{"formula": "Si8 Ti5 V3", "sg": "Cmmm, no. 65", "case": "uniaxially strained by +3% along [001], zero transverse strain", "xc": "r²SCAN", "DOS within ~0.4 eV of E_F [states/eV per atom]": 0.661}
{"formula": "Ba3 Hf1 O9 Pb2", "sg": "P4/mmm, no. 123", "case": "pressurized to 3 GPa", "xc": "PBE", "remark": "doubtful", "DOS within ~0.4 eV of E_F [states/eV per atom]": 0.046}
{"formula": "Ba3 Si8 Sr1", "sg": "Cmmm, no. 65", "case": "(001) biaxial strain, ε = -1.6%", "xc": "PBEsol", "DOS within ~0.4 eV of E_F [states/eV per atom]": 0.527, "E(ε) − E(0) [meV per atom]": 3.895, "average in-plane normal stress (+ tensile, − compressive) [GPa]": -0.934}
{"formula": "C4 Ta3 W1", "sg": "C2/c, no. 15", "xc": "PW91", "DOS within ~0.4 eV of E_F [states/eV per atom]": 0.318}
{"formula": "manganese diboride", "sg": "P6/mmm, no. 191", "xc": "PBE", "DOS within ~0.4 eV of E_F [states/eV per atom]": 0.254, "max. atomic spin moment m_s [μB]": 2.230, "expt.": "ordered moment = 2.6 μB (powder, for Mn, neutron diffraction)"}
{"formula": "C5 Hf2 Ti4", "sg": "R-3m, no. 166", "xc": "AM05", "DOS within ~0.4 eV of E_F [states/eV per atom]": 0.462}
{"formula": "TaW2MoSe8", "sg": "Pmm2", "case": "+2% biaxial strain in the (010) plane", "xc": "r2SCAN+rVV10", "remark": "doubtful", "DOS within ~0.4 eV of E_F [states/eV per atom]": 0.234}
{"formula": "Chevrel-phase Mo6TlSe8", "xc": "WC", "DOS within ~0.4 eV of E_F [states/eV per atom]": 0.490}
{"formula": "TaMo2ReS8", "sg": "P2/m", "xc": "LDA", "DOS within ~0.4 eV of E_F [states/eV per atom]": 0.589}
{"formula": "Hf1 Nb1 Se8 Sn2", "sg": "Cm, no. 8", "xc": "PBE+D3(BJ)", "DOS within ~0.4 eV of E_F [states/eV per atom]": 0.325}
{"formula": "O4 V1 W1", "sg": "Pnc2, no. 30", "xc": "RPBE", "DOS within ~0.4 eV of E_F [states/eV per atom]": 0.485, "near-E_F spin polarization [%]": 54.54, "max. atomic spin moment m_s [μB]": 2.050}
{"formula": "Ba2 Cu3 La1 O7", "sg": "Pmmm, no. 47", "xc": "PBEsol", "remark": "doubtful", "DOS within ~0.4 eV of E_F [states/eV per atom]": 0.357}